{"formula": "full-Heusler Fe2NbGa", "sg": "Fm-3m, cubic", "case": "non-spin-polarized", "xc": "r2SCAN meta-GGA", "theoretical density [g cm⁻³]": 9.01, "cohesive energy per atom [eV atom⁻¹]": 4.75}
{"formula": "Ba2RuPo6", "sg": "Fm-3m, cubic", "xc": "r²SCAN+rVV10", "formation enthalpy [eV atom⁻¹]": -0.65}
{"formula": "Li3TaO4", "sg": "I-42m", "xc": "HSE06 hybrid DFT", "net magnetic moment μ [μB per atom]": 0.00}
{"formula": "NaAuCO3", "sg": "Pnma, orthorhombic", "xc": "r2SCAN meta-GGA", "atomic volume [Å³ per atom]": 13.6}
{"formula": "Y9Ni2As5Se4", "sg": "R-3m", "xc": "r2SCAN meta-GGA", "atomic volume [Å³ per atom]": 22.4}
{"formula": "MnCoRuP", "sg": "P4/nmm", "xc": "r2SCAN meta-GGA", "atomic volume [Å³ per atom]": 11.8}
{"formula": "beta-tellurium monoiodide", "xc": "HSE06 hybrid DFT", "theoretical bandgap [eV]": 1.33, "measured": "band gap = 0.78 eV (β, single crystal, thermal gap from conductivity, electrical conductivity vs temperature)"}
{"formula": "NdCuSe2", "sg": "P21/c", "xc": "GGA-PBE", "atomic volume [Å³ per atom]": 22.8, "measured": "volume = 22.06 Å³/atom (diffraction)"}
{"formula": "cubic niobium monocarbide", "xc": "GGA-PBE", "atomic volume [Å³ per atom]": 11.3, "measured": "volume = 11.16 Å³/atom (diffraction)"}
{"formula": "SrMn2O4", "sg": "I41/a, tetragonal", "xc": "r²SCAN+U+rVV10", "net magnetic moment μ [μB per atom]": 0.00}
{"formula": "Rb2Bi2SnS6", "sg": "P-3, trigonal", "xc": "r2SCAN meta-GGA", "net magnetic moment μ [μB per atom]": 0.00}
{"formula": "RbAgScF6", "sg": "I-4m2, tetragonal", "xc": "r²SCAN+rVV10", "formation enthalpy [eV atom⁻¹]": -3.00}